{"formula": "tetragonal NbV2O6", "sg": "P42/mnm", "case": "constrained to the NbMo2O6 lattice", "xc": "hybrid DFT (HSE06)", "largest atomic spin magnetic moment [μ_B]": 1.452}
{"formula": "cubic RbFeCl3", "sg": "Pm-3m", "case": "+0.75% uniaxial strain parallel to [001]", "xc": "LDA+U", "largest atomic spin magnetic moment [μ_B]": 3.592, "observed": "unstrained RbFeCl3 (P63/mmc): ordered moment 2 μB (for Fe, 1.6 K, neutron powder diffraction)"}
{"formula": "rhombohedral YCr2AlO6", "sg": "R3", "case": "R3 site ordering, fraction of unlike pairs = 100%", "xc": "PBEsol+U", "largest atomic spin magnetic moment [μ_B]": 2.921}
{"formula": "monoclinic MgLa2FeO6", "sg": "C2/m", "case": "at p = 6 GPa", "xc": "MS-B86bl", "largest atomic spin magnetic moment [μ_B]": 1.713}
{"formula": "tetragonal CrSn2O6", "sg": "P42/mnm", "xc": "LAK", "largest atomic spin magnetic moment [μ_B]": 2.152, "median optical excitation energy [eV]": 4.980}
{"formula": "tetragonal BaYbFe4O7", "sg": "I-4", "xc": "hybrid DFT (HSE06)", "remark": "4f moments left out", "largest atomic spin magnetic moment [μ_B]": 3.913}
{"formula": "tetragonal Sr2HfNiO6", "sg": "P4/mmm", "case": "(110) plane strained biaxially by -2.25%, remaining dimensions unchanged", "xc": "DFT-PBEsol", "largest atomic spin magnetic moment [μ_B]": 0.004, "strain energy per atom [meV per atom]": 16.98, "mean in-plane normal stress in the tension-positive convention [GPa]": -9.999}
{"formula": "Ca2VO4", "sg": "Pbam", "case": "spins ferromagnetic", "xc": "LDA+U", "largest atomic spin magnetic moment [μ_B]": 0.880}
{"formula": "β-O", "sg": "R-3m", "case": "-2% biaxial strain parallel to (0001)", "xc": "DFT (LDA)", "largest atomic spin magnetic moment [μ_B]": 0.567, "strain energy per atom [meV per atom]": 0.940, "mean in-plane normal stress in the tension-positive convention [GPa]": -0.568}
{"formula": "tetragonal Hf5Co4Ge", "sg": "P4/mmm", "xc": "DFT-PBEsol", "remark": "doubtful", "largest atomic spin magnetic moment [μ_B]": 0.505}
{"formula": "PuF3", "sg": "P63/mmc", "xc": "DFT (LDA)", "largest atomic spin magnetic moment [μ_B]": 4.701}
{"formula": "trigonal Li3CeSb2", "sg": "P-3m1", "case": "strained +3.6% in shear between [11-20] and [1-100]", "xc": "hybrid DFT (HSE06)", "largest atomic spin magnetic moment [μ_B]": 0.988}
{"formula": "Mn5B6", "sg": "Cmmm", "case": "spins ferromagnetic", "xc": "DFT (LDA)", "remark": "doubtful: the result may owe much to the strain of another method's geometry", "largest atomic spin magnetic moment [μ_B]": 1.648}
{"formula": "triclinic Fe3As2O8", "sg": "P-1", "case": "+2% biaxial strain parallel to (001)", "xc": "DFT (r2SCAN)", "largest atomic spin magnetic moment [μ_B]": 3.492, "strain energy per atom [meV per atom]": 4.892, "mean in-plane normal stress in the tension-positive convention [GPa]": 3.171}
{"formula": "orthorhombic LiMnBiO", "sg": "Pmma", "xc": "WC", "largest atomic spin magnetic moment [μ_B]": 2.575}
{"formula": "BaFeSeO6", "sg": "P312", "xc": "mBEEF", "largest atomic spin magnetic moment [μ_B]": 1.706}